tetragonal Li6SmOs [P4/mmm] was studied in the learned potential PET-OMat, at its own relaxed structure and not DFT's, where its MLIP-relaxed volume equals 20.07 Å3/atom, its MLIP formation energy (MLIP-relaxed structures) equals 0.112 eV/atom and its ΔE_MLIP vs. competing phases (all phases MLIP-relaxed) equals 160 meV atom⁻¹.
monoclinic Cu2Mn2O5 [C2/m] was studied in the learned potential PET-OMATPES, at its own relaxed structure and not DFT's, where its MLIP-relaxed volume equals 13.51 Å3/atom, its MLIP formation energy (MLIP-relaxed structures) equals -1.477 eV/atom and its ΔE_MLIP vs. competing phases (all phases MLIP-relaxed) equals 57 meV atom⁻¹.
Within the learned potential PET-MAD, at its own relaxed structure and not DFT's, hexagonal Hf9Re3IrSi [P6_3/mmc] is found to have a MLIP-relaxed volume of 19.16 Å3/atom, a MLIP formation energy (MLIP-relaxed structures) of -0.498 eV/atom and a ΔE_MLIP vs. competing phases (all phases MLIP-relaxed) of 49 meV atom⁻¹.
Within the learned potential PET-OMATPES, at its own relaxed structure and not DFT's, tetragonal Ba3CrPaO7 [I4mm] is found to have a MLIP-relaxed volume of 16.39 Å3/atom, a MLIP formation energy (MLIP-relaxed structures) of -3.186 eV/atom and a ΔE_MLIP vs. competing phases (all phases MLIP-relaxed) of 68 meV atom⁻¹.
trigonal U5O13 [P3m1] was studied in the learned potential PET-OMATPES, at its own relaxed structure and not DFT's, where its MLIP-relaxed volume equals 13.21 Å3/atom, its MLIP formation energy (MLIP-relaxed structures) equals -3.284 eV/atom and its ΔE_MLIP vs. competing phases (all phases MLIP-relaxed) equals 222 meV atom⁻¹.
orthorhombic Ca2Lu3As3 [Cmcm] was studied in the learned potential PET-MAD, at its own relaxed structure and not DFT's, where its MLIP-relaxed volume equals 23.59 Å3/atom, its MLIP formation energy (MLIP-relaxed structures) equals -1.106 eV/atom and its ΔE_MLIP vs. competing phases (all phases MLIP-relaxed) equals 187 meV atom⁻¹.
Within the learned potential PET-MAD, at its own relaxed structure and not DFT's, tetragonal La4Y2Pb2B [I4/mmm] is found to have a MLIP-relaxed volume of 29.13 Å3/atom, a MLIP formation energy (MLIP-relaxed structures) of -0.458 eV/atom and a ΔE_MLIP vs. competing phases (all phases MLIP-relaxed) of 96 meV atom⁻¹.
Within the learned potential PET-OMat, at its own relaxed structure and not DFT's, cubic DyRhPb2 [Fm-3m] is found to have a MLIP-relaxed volume of 23.03 Å3/atom, a MLIP formation energy (MLIP-relaxed structures) of -0.183 eV/atom and a ΔE_MLIP vs. competing phases (all phases MLIP-relaxed) of 303 meV atom⁻¹.
AgTe2O5 [C2/c] was studied in the learned potential PET-MAD, at its own relaxed structure and not DFT's, where its MLIP-relaxed volume equals 18.91 Å3/atom, its MLIP formation energy (MLIP-relaxed structures) equals -0.723 eV/atom and its ΔE_MLIP vs. competing phases (all phases MLIP-relaxed) equals 139 meV atom⁻¹.
Within the learned potential PET-MAD, at its own relaxed structure and not DFT's, orthorhombic Li3LaGe2 [Amm2] is found to have a MLIP-relaxed volume of 20.77 Å3/atom, a MLIP formation energy (MLIP-relaxed structures) of -0.476 eV/atom and a ΔE_MLIP vs. competing phases (all phases MLIP-relaxed) of 147 meV atom⁻¹.
Within the learned potential PET-MAD, at its own relaxed structure and not DFT's, ScSb2S4I [P21/m] is found to have a MLIP-relaxed volume of 29.46 Å3/atom, a MLIP formation energy (MLIP-relaxed structures) of -0.890 eV/atom and a ΔE_MLIP vs. competing phases (all phases MLIP-relaxed) of 27 meV atom⁻¹.
Within the learned potential PET-MAD, at its own relaxed structure and not DFT's, hexagonal Sr2I3 [P6_3mc] is found to have a MLIP-relaxed volume of 39.43 Å3/atom, a MLIP formation energy (MLIP-relaxed structures) of -1.744 eV/atom and a ΔE_MLIP vs. competing phases (all phases MLIP-relaxed) of 27 meV atom⁻¹.
orthorhombic TiOsB2 [Pnma] was studied in the learned potential PET-MAD, at its own relaxed structure and not DFT's, where its MLIP-relaxed volume equals 10.54 Å3/atom, its MLIP formation energy (MLIP-relaxed structures) equals -0.654 eV/atom and its ΔE_MLIP vs. competing phases (all phases MLIP-relaxed) equals 184 meV atom⁻¹.
Within the learned potential PET-MAD, at its own relaxed structure and not DFT's, monoclinic SrCaLaI7 [C2/m] is found to have a MLIP-relaxed volume of 70.56 Å3/atom, a MLIP formation energy (MLIP-relaxed structures) of -1.800 eV/atom and a ΔE_MLIP vs. competing phases (all phases MLIP-relaxed) of 56 meV atom⁻¹.
Within the learned potential PET-OMATPES, at its own relaxed structure and not DFT's, tetragonal Sr2VO2H3 [I-4m2] is found to have a MLIP-relaxed volume of 13.06 Å3/atom, a MLIP formation energy (MLIP-relaxed structures) of -1.580 eV/atom and a ΔE_MLIP vs. competing phases (all phases MLIP-relaxed) of 61 meV atom⁻¹.
Within the learned potential PET-MAD, at its own relaxed structure and not DFT's, trigonal ThPb [P312] is found to have a MLIP-relaxed volume of 30.46 Å3/atom, a MLIP formation energy (MLIP-relaxed structures) of -0.510 eV/atom and a ΔE_MLIP vs. competing phases (all phases MLIP-relaxed) of 10 meV atom⁻¹. Measurements on ThPb (I41/amd) find a volume of 29.15 Å³/atom (diffraction).